DFT results

SnReS4 [Pmma] by r2SCAN (remark: doubtful: the cells may differ in a second way, such as a distortion that only some of them made, so their differences needn't come from the stated change) → near-Fermi-level density of states (DOS, window half-width ≈ 0.4 eV) 0.352 states/eV per atom
CsHP2MoO9 [P2_1/c] by mBEEF (remark: doubtful: it includes the strain energy of another functional's geometry) → enthalpy of formation -2.3 eV/atom
BaCu2O2 [I4_1/amd], ε_[001] = +1%, uniaxial by optB88-vdW → computed smallest direct gap 1.772 eV
VSn4Te10 [P-3m1], ε_[11-20] = -1%, uniaxial by rVV10 → near-Fermi-level density of states (DOS, window half-width ≈ 0.4 eV) 0.780 states/eV per atom, spin polarization near the Fermi level 20.95 %, largest on-site spin moment 1.964 Bohr magnetons, strain energy per atom -0.198 meV/atom, σ (uniaxial, tension positive) -0.046 GPa
NbCo3 [I4/mmm] by r2SCAN → magnetization M 0.7 μ_B/atom [experiment: NbCo3 (C15, Fd-3m): saturation moment per atom 0.128 μB]
SeO2Cl2 [Fdd2] by HSE06+D3 (remark: doubtful: it relaxed to a cell whose proportions differ from the given one's by over 8%) → effective mass of electrons 0.78 m_e
Sn3Te2Se [R32] by HSE06 → enthalpy of formation -0.2 eV/atom
MnB2GeO6 [R-3], FM ordering by mTASK → magnetization M 0.5 μ_B/atom
Mn4Co5 [I4/mmm] by r2SCAN → compression modulus 147 GPa
NbW2S6 [Cm] by vdW-DF (remark: doubtful: it includes the strain energy of another functional's geometry) → enthalpy of formation -1.0 eV/atom
ScAu6Zn [P4/mmm], with the lattice vectors of TiAu6Zn by HSE06 (remark: doubtful: it relaxed to a cell whose proportions differ from the given one's by over 8%) → near-Fermi-level density of states (DOS, window half-width ≈ 0.2 eV) 0.319 states/eV per atom
Sr2PbO4 [P2_1/c], with the lattice vectors of Sr2GeO4 by M08-SO → computed band gap 6.1 eV [experiment: Sr2PbO4 (Pbam): optical gap 1.75 eV (roughly, at room temperature, by diffuse reflectance, on a powder)]
Ir8Te5S7 [P1], +2.4% biaxial strain in the (001) plane, other dimensions held by r2SCAN (remark: doubtful: the gap is so narrow that the bands may be crossed or inverted) → computed band gap 0.0 eV
CO2 [P4_2/mnm], at 1 gigapascals by r2SCAN+D3(BJ) → lowest optical phonon frequency at Γ (imaginary shown as negative) 118.3 cm-1
NiAu7 [I4/mmm] by SevenNet-0 (machine-learned potential) (remark: doubtful) → compression modulus 131 GPa
YLuC3N6 [R3] by MACE-MPA-0 (machine-learned potential) → modulus of rigidity (Hill average) 26.42 GPa, Hill-averaged Young's modulus 72.22 GPa, elastic modulus C11 97.23 GPa, elastic modulus C12 59.60 GPa, elastic modulus C13 84.92 GPa, elastic modulus C33 270.6 GPa